Computed values

formula  space group  system  experimental value  theory  theoretical width of the largest electronic gap close to E_F [eV]  theoretical energy separation between the highest filled and lowest empty states [eV]
chalcopyrite cadmium silicon diarsenide  -  Ga_Cd center, x_Ga = 10%  undoped CdSiAs2 (I-42d): band gap 1.6 eV  HSE  1.185  0.000
tetragonal HfGeO4 (hafnium germanate)  I4_1/a  -  -  HISS  7.370  7.370